{"formula": "ordered Zr0.5Ti0.5Te2", "sg": "#10", "case": "nickel substitutional on titanium, 1 out of 4", "xc": "r2SCAN+rVV10", "a [angstrom]": 6.609, "lattice constant b [angstrom]": 3.894, "lattice constant c [angstrom]": 6.735, "average distance from the dopant site to its 6 nearest neighbors [angstrom]": 2.667, "relative change in mean atomic volume [%]": -0.651}
{"formula": "tiemannite (mercury selenide)", "experiment": "a = 6.08 Å", "xc": "DFT (r2SCAN)", "a [angstrom]": 6.184}
{"formula": "CaGePt", "sg": "#157", "xc": "DFT (r2SCAN)", "a [angstrom]": 7.078, "lattice constant c [angstrom]": 4.037}
{"formula": "SiS (silicon monosulfide)", "case": "isolated sheet", "xc": "DFT (r2SCAN)", "a [angstrom]": 3.316, "lattice constant b [angstrom]": 3.957, "thickness t measured between outermost atomic centres [angstrom]": 4.059}
{"formula": "HfS3 (hafnium trisulfide)", "sg": "#11", "case": "lanthanum substitutional on hafnium, 1 out of 8", "xc": "r2SCAN+D3(BJ)", "a [angstrom]": 5.128, "lattice constant b [angstrom]": 3.665, "lattice constant c [angstrom]": 9.118, "average distance from the dopant site to its 8 nearest neighbors [angstrom]": 2.902, "relative change in mean atomic volume [%]": 4.261}
{"formula": "PdRh3", "sg": "#139", "xc": "DFT (r2SCAN)", "a [angstrom]": 3.827, "lattice constant c [angstrom]": 7.672, "calculated density [g/cm3]": 12.27, "mean nearest-neighbour distance [angstrom]": 2.706, "smallest interatomic separation [angstrom]": 2.706}
{"formula": "Ga4In2SeTe5", "sg": "#8", "xc": "r2SCAN+D3(BJ)", "a [angstrom]": 17.73, "lattice constant b [angstrom]": 4.112, "lattice constant c [angstrom]": 10.68, "calculated density [g/cm3]": 5.393, "mean nearest-neighbour distance [angstrom]": 2.600, "lattice angle β of the conventional cell [degrees]": 104.2}
{"formula": "Al5As5GaSb", "sg": "#6", "case": "tin substitutional on arsenic (site 5 of 5), 1 out of 20", "xc": "DFT (r2SCAN)", "a [angstrom]": 7.102, "lattice constant b [angstrom]": 4.075, "lattice constant c [angstrom]": 10.00, "average distance from the dopant site to its 4 nearest neighbors [angstrom]": 2.613, "relative change in mean atomic volume [%]": 1.162}